Simulation summary

1. moissanite-6H (SiC), +2.4% equibiaxial strain in (11-20), other strain components zero: MEAM (force field) energy relative to the unstrained cell 19.85 meV/atom, mean in-plane stress, positive in tension 12.20 GPa
2. B2 Mo₀.₅W₀.₅: EAM (force field) volume 16 Å³ per atom
3. LuAg2 (space group I4/mmm): PBE (remark: without LO-TO splitting) highest zone-center phonon 132 cm⁻¹
4. ordered HgSe₀.₇₅S₀.₂₅ (space group P-43m, #215): r2SCAN (remark: doubtful: it includes the strain energy of another functional's geometry) energy of mixing from HgS and HgSe in the F-43m structure 3.524 meV/atom
5. Zr₂CB (space group P-3m1, #164): r2SCAN formation energy -0.7 eV per atom
6. TaN (space group P-62m, #189), shear strain of +3% between the [11-20] and [1-100] directions: PW91 density of states within about 0.2 eV of the Fermi level 0.097 states/eV per atom
7. ε-HfH₂: r2SCAN phonon-limited resistivity at 300 K 13 μΩ cm
8. LaRuSi (space group P4/nmm, #129): r2SCAN volume 22 Å³ per atom; vs measured: volume 20.92 Å³/atom (diffraction)
9. ZrNbN (space group P3m1, #156): r2SCAN density of states within about 0.2 eV of the Fermi level 0.256 states/eV per atom, mean Fermi velocity 4.134 10⁵ m/s, shear modulus (Hill average) 107.3 GPa, Young's modulus (Hill average) 275.5 GPa, elastic constant C11 380.9 GPa, elastic constant C12 133.1 GPa
10. Cs3Bi (space group Fm-3m): PBE+D3 theoretical band gap 0.3 eV; vs measured: band gap 0.55 eV (β)
11. zinc blende MgSe (space group F-43m, #216): PET-OMAD-S (machine-learned potential) bulk modulus 44 GPa; vs measured: MgSe (Fm-3m): bulk modulus 62.8 GPa (powder, energy-dispersive X-ray diffraction under pressure)
12. ScAuSi (space group F-43m, #216): LDA volume 19 Å³ per atom; vs measured: ScAuSi (P-6m2): volume 17.42 Å³/atom (diffraction)
13. LiScO₂ (space group I4₁/amd, #141): PET-OMat-S (machine-learned potential) volume 10 Å³ per atom
14. CaC₂ (space group I4/mmm, #139), +0.8% (100) biaxial strain: PET-OMAD-S (machine-learned potential) (remark: without LO-TO splitting) highest zone-center phonon 1849 cm⁻¹; vs measured: unstrained CaC2 (I4/mmm): highest zone-centre phonon 1860 cm⁻¹ (powder)
15. face-centered cubic Au, at a pressure of 1.5 GPa: PBE density of states within about 0.2 eV of the Fermi level 0.293 states/eV per atom, mean Fermi velocity 13.15 10⁵ m/s
16. GaAl₂N₃ (space group I-4m2, #119): HSE06@PBE theoretical smallest direct gap 4.564 eV; vs measured: GaAl2N3 (alloy, P63mc): band gap 4.87 eV (film, optical transmittance and reflectance)